monoclinic Pb2SeTe (space group P2/m, monoclinic) | DFT-LDA (remark: doubtful: the cells may differ in a second way, such as a distortion that only some of them made, so their differences needn't come from the stated change) | theoretical width of the largest electronic gap close to E_F 0.427 eV [experiment: PbSe0.5Te0.5 (alloy, Fm-3m): band gap = 0.3 eV (300 K, optical gap)]
VNi2Te3 (space group P21/m), sheet, 1 layer | HSE03 | vacuum work function 4.79 eV
monoclinic AgAuSn8 intermetallic (space group P2/c, monoclinic) | rMS-RPBEl | density of electronic states g(E) within roughly 0.4 eV on either side of the Fermi level 0.429 states/eV per atom
CuInAl4O8 (space group F-43m), neutral O vacancy (next to 3 Al and 1 Cu), 28-atom cell, from the pure elements | r2SCAN+D4 | E_f 5.43 eV
orthorhombic Bi3AsS6 (space group Cmc2_1, orthorhombic), S-site Te (next to 1 As and 3 Bi), sublattice concentration 1/24 | BLYP | theoretical width of the largest electronic gap close to E_F 1.221 eV | theoretical gap between the highest occupied and lowest unoccupied levels 1.221 eV
ZrMo2Se4Te2, neutral Te vacancy (next to 1 Mo and 2 Zr) in a sheet, 27-atom cell, from the pure elements | MACE-MPA-0 (machine-learned potential) | E_f 1.56 eV
orthorhombic rubidium tin trichloride (010) (space group Amm2, orthorhombic), slab thickness = 15.2 Å | PBEsol+D3 (remark: doubtful: the cells may differ in a second way, such as a distortion that only some of them made, so their differences needn't come from the stated change) | ionization energy 5.27 eV
hexagonal La6IrSn2 intermetallic (space group P-62m, hexagonal), (10-10)-oriented surface, slab thickness = 14.7 Å | DFT (r2SCAN) | surface energy γ 0.79 J m⁻²
trigonal RhCoNiAl3 intermetallic (space group P3m1, trigonal) | v2-sregTM | density of electronic states g(E) within roughly 0.2 eV on either side of the Fermi level 0.328 states/eV per atom | spin polarisation of the electronic states near the Fermi level 34.67 % | largest single-site spin moment (m_max) 0.893 μ_B
Ti3Ir2CoGa2Al (space group Amm2) | MS-PBEl | density of electronic states g(E) within roughly 0.4 eV on either side of the Fermi level 0.480 states/eV per atom | spin polarisation of the electronic states near the Fermi level 11.80 % | largest single-site spin moment (m_max) 0.544 μ_B
tetragonal Co4AgAl5 intermetallic (space group P4/mmm, tetragonal), (110)-oriented surface, slab thickness = 8.0 Å | PET-OMat-S (machine-learned potential) | surface energy γ 1.79 J m⁻²
rutile iridium oxide, Ir-site Ru, sublattice concentration 1/8 | hybrid DFT (HSE06) | density of electronic states g(E) within roughly 0.4 eV on either side of the Fermi level 0.356 states/eV per atom
tetragonal U2SbN2 (101) (space group I4/mmm, tetragonal), slab thickness = 3.6 Å | hybrid DFT (HSE06) (remark: doubtful: it includes the strain energy of another functional's geometry) | surface energy γ 1.05 J m⁻²
monoclinic Nb2Sn3S6Se4 (space group Cm, monoclinic), nanosheet, 1L | r2SCAN+D3(BJ) | CBM depth below vacuum 5.53 eV
Y8CSe3S4 (space group R-3m), neutral C-on-S antisite (site 2 of 2), 32-atom cell, from the pure elements | MACE-MPA-0 (machine-learned potential) | E_f 2.46 eV
trigonal nickel platinum oxide NiPt3O8 (space group P-3m1, trigonal) | r2SCAN+rVV10 | density ρ 9.690 g/cc | mean nearest-neighbour distance 1.956 angstrom | lattice constant a 6.095 angstrom | c-axis lattice parameter 4.111 angstrom | mean interatomic distance between nickel and its 6 nearest neighbouring atoms 1.912 angstrom | mean interatomic distance between platinum and its 6 nearest neighbouring atoms 2.024 angstrom